DFT results

Ag1 Ca1 Cd1 La1 (P4mm); DFT-HSE06; elastic Debye temperature 193.7 K
K2 Na1 Sc3 Se6 (Cm); DFT-r2SCAN; volume 25.4 Å³/atom
Be1 Cd2 S4 Zn1 (R3m); DFT-r2SCAN; lowest optical phonon at the zone centre (negative if imaginary) 32.27 cm⁻¹; mean lattice thermal conductivity at 300 K 3.000 W/(m K); lattice thermal conductivity across the c axis at 300 K 3.479 W/(m K); mean lattice thermal conductivity at 300 K with a single isotope of each element 3.074 W/(m K)
Ba4 Cu1 O6 Pd1 (C2/m); DFT-PBEsol; elastic Debye temperature 331.8 K
Mg1 O6 Sc2 Sn1 (R3), at 4 GPa; DFT-r2SCAN; computed smallest direct gap 4.715 eV
As1 Au1 (Cmcm); DFT-PBEsol; bulk modulus 90 GPa
N1 S3 Y4 (I4/mmm); DFT-r2SCAN; density 4.912 g/cm³; mean distance to the nearest neighbour 2.564 Å; lattice constant a 5.411 Å; lattice constant c 10.76 Å; mean distance from the N site to its 6 nearest neighbours 2.587 Å
As1 N3 Nb2 Ta2 (Pmm2), -0.8% biaxial strain in the (001) plane; DFT-r2SCAN; lowest optical phonon at the zone centre (negative if imaginary) 82.48 cm⁻¹
As1 In4 N1 P1 Sb1 (Cm); PET-OMat-S+D3(BJ) (machine-learned potential); volume 25.3 Å³/atom
F4 Mg1 Sr1 (I4₁/a); vdW-DF2 (remark: doubtful); hole mass (harmonic mean over directions) 3.916 m_e
NbW3Al4 (Pm); DFT-r2SCAN; mean distance from the W site to its 12 nearest neighbours 2.809 Å
rock-salt ZrO (Fm3̄m); MS0; volume 12.0 Å³/atom; vs experiment: volume = 12.33 Å³/atom (diffraction)
Cs4AuIBrCl (P2/m); DFT-PBEsol; transverse speed of sound in a polycrystal 1.107 km/s; elastic Debye temperature 102.2 K
Au2 Ba1 O2 Se2 Sn1 (C2); BEEF-vdW; energy of formation -1.01 eV/atom
Fe1 Mn2 Nb3 Ru6 (Immm); PBEsol+DMFT; largest lasting moment of a d shell in the paramagnet 3.765 μB; largest instantaneous moment of a d shell 3.903 μB
Ir2 Ti2 Y1 (Fmmm); r²SCAN+SOC; density of states within about 0.4 eV of the Fermi level 0.817 states/eV per atom
L21 Co₂FeSi, +1.5% biaxial strain in the (001) plane; rSCAN; density of states within about 0.2 eV of the Fermi level 0.196 states/eV per atom; mean Fermi velocity 8.212 10⁵ m/s; spin polarisation near the Fermi level 47.77 %; largest spin moment on one atom 3.104 μB; vs experiment: unstrained Co2FeSi (L2_1 full Heusler, Fm-3m): ordered moment = 2.6 μB (for Fe, 300 K, XMCD at L2)
half-Heusler HfPtGe (F-43m); SCAN; volume 18.7 Å³/atom
B1 Ru3 Ta1 (Pm3̄m); DFT-r2SCAN; volume 13.2 Å³/atom
ordered AlAs₀.₂₅Sb₀.₇₅ (P3m1), -1.5% uniaxial strain along [0001]; DFT-PBEsol; volume 27.4 Å³/atom
HfNbRuN3 (P312); PET-OMat-S (machine-learned potential); bulk modulus 265 GPa
Ta4NbW (C2/m); r²SCAN+D3(BJ); volume 17.4 Å³/atom
ordered In₀.₈Ga₀.₂P₀.₈Sb₀.₂ (Imm2), at 3 GPa; N12-SX; computed band gap 1.19 eV
ordered Hg₀.₄Mg₀.₆S₀.₄Te₀.₆ (R3m); PET-OMat-S (machine-learned potential); shear modulus (Hill average) 12.20 GPa; Young's modulus (Hill average) 33.11 GPa; elastic constant C11 58.55 GPa; elastic constant C12 29.29 GPa; elastic constant C13 25.73 GPa; elastic constant C33 67.69 GPa